{"formula": "Al₃Co₂Hf₃Rh", "sg": "P6̄2m, No. 189", "xc": "r²SCAN+rVV10", "V/N [Å³ per atom]": 15.6}
{"formula": "BaAl2ZrO6", "sg": "R32", "case": "at 12 GPa", "xc": "DFT (PBEsol)", "V/N [Å³ per atom]": 10.1}
{"formula": "C₆H₁₄Cl₄CoP₂", "sg": "P2₁/c, No. 14", "xc": "HSE06+D3", "V/N [Å³ per atom]": 11.7}
{"formula": "CuSb₂Sn", "sg": "I4̄2d, No. 122", "case": "at 3 GPa", "xc": "BEEF-vdW", "V/N [Å³ per atom]": 29.5}
{"formula": "S₄Se₄TiZr₃", "sg": "P3m1, No. 156", "xc": "rVV10", "V/N [Å³ per atom]": 23.6}
{"formula": "AuCsS₂", "sg": "Cmcm, No. 63", "xc": "DFT (PBEsol)", "V/N [Å³ per atom]": 36.7}
{"formula": "BBe₂F₂KO₃", "sg": "R32, No. 155", "experimental value": "volume 11.78 Å³/atom (diffraction)", "xc": "SevenNet-l3i5 (machine-learned potential)", "V/N [Å³ per atom]": 12.4}
{"formula": "As₄CdGe₂Zn", "sg": "I4̄, No. 82", "case": "+1.6% uniaxial strain along [001]", "xc": "DFT (r2SCAN)", "V/N [Å³ per atom]": 24.1}
{"formula": "Au₅Cr₃", "sg": "Cmmm, No. 65", "case": "at 4 GPa", "xc": "PET-OMat-S (machine-learned potential)", "remark": "not the ground state", "V/N [Å³ per atom]": 16.6}
{"formula": "RhSSn", "sg": "P2₁/c, No. 14", "xc": "SCAN", "V/N [Å³ per atom]": 18.5}
{"formula": "Mg2AuInS4", "sg": "Pmm2", "xc": "DFT (PBEsol)", "V/N [Å³ per atom]": 23.4}
{"formula": "F₄Gd₃S₂", "sg": "I4/mmm, No. 139", "xc": "SevenNet-0 (machine-learned potential)", "V/N [Å³ per atom]": 16.3}
{"formula": "Hg₂STe", "sg": "Pmc2₁, No. 26", "xc": "PET-OMat-S (machine-learned potential)", "V/N [Å³ per atom]": 31.7}
{"formula": "MnNi₁₀", "sg": "C2/m, No. 12", "case": "+3.6% uniaxial strain along [010]", "xc": "DFT (PBEsol)", "V/N [Å³ per atom]": 10.7}
{"formula": "CoMg₅Ni₂O₈", "sg": "P4/mmm, No. 123", "xc": "DFT (r2SCAN)", "remark": "not the ground state", "V/N [Å³ per atom]": 9.3}
{"formula": "Br₃ClGe₄O₄Zn₂", "sg": "P1, No. 1", "case": "at 4 GPa", "xc": "rev-vdW-DF2", "V/N [Å³ per atom]": 16.9}